DFT results

W<sub>5</sub>Ir (space group Cmmm) by HSE06 hybrid DFT -> electronic DOS in a window of about ±0.2 eV centered on the Fermi energy 0.752 states/eV per atom
Pt<sub>7</sub>Ge<sub>4</sub> (space group Imm2) by r2SCAN meta-GGA -> electronic DOS in a window of about ±0.4 eV centered on the Fermi energy 0.324 states/eV per atom
AgHg2GaTe4 (space group I-42m) by HSE06 hybrid DFT -> enthalpy of formation -0.34 eV per atom
NbPt<sub>2</sub> (space group Fd-3m) by DFT (PBEsol) -> electronic DOS in a window of about ±0.2 eV centered on the Fermi energy 1.095 states/eV per atom, isotropic shear modulus μ (Hill approximation) 130.0 GPa, VRH Young's modulus 335.9 GPa, c<sub>12</sub> 207.6 GPa, c<sub>44</sub> 164.3 GPa, isotropic aggregate V<sub>S</sub> 2.808 km s⁻¹
TaI3Br (space group C2/m) by r²SCAN+D3(BJ) -> isotropic shear modulus μ (Hill approximation) 9.21 GPa, VRH Young's modulus 23.17 GPa, polycrystalline Poisson's ratio ν (Hill average) 0.258
MgZrPd<sub>2</sub> (space group Fm-3m) by DFT-LDA -> bulk modulus B 147 GPa
C<sub>22</sub>H<sub>14</sub>N<sub>2</sub> (space group P2<sub>1</sub>/c), under 1 GPa by r²SCAN+D3(BJ) -> V/N 8.6 Å3/atom; vs experimental value: C22H14N2 (P21/c) at ambient pressure: volume = 9.59 Å³/atom (293 K, diffraction)
CdHgS<sub>2</sub> (space group Pna2<sub>1</sub>), -0.75% (001) biaxial strain by PET-OMat-S (machine-learned potential) -> total energy per atom referenced to zero strain 0.809 meV/atom, ⟨σ<sub>∥</sub>⟩ (tension positive) -0.651 GPa
Y<sub>2</sub>AsSb (space group P3m1), under 3 GPa by DFT (PBEsol) -> electronic DOS in a window of about ±0.2 eV centered on the Fermi energy 0.188 states/eV per atom
CuGaTe<sub>2</sub> (space group Pm), -1.6% (001) biaxial strain by r²SCAN+D3(BJ) -> unit-cell edge length a 4.082 Å, length of lattice vector b 4.054 Å, c lattice constant 6.186 Å, theoretical density 6.304 g/cm³, average nearest-neighbor distance 2.623 Å, shortest center-to-vertex distance in the Ga coordination polyhedron 2.617 Å; vs experimental value: unstrained CuGaTe2 (chalcopyrite, I-42d): density = 5.99 g/cm³
W<sub>4</sub>PtS<sub>10</sub> (space group C2/m) by rev-vdW-DF2 -> enthalpy of formation -0.71 eV per atom
PbCdSe2 (space group P63mc), -4.5% uniaxial strain along [11-20] by DFT-LDA -> directionally averaged hole effective mass (harmonic mean) 0.248 m_0, total energy per atom referenced to zero strain 5.280 meV/atom, uniaxial normal stress (compression negative) -1.410 GPa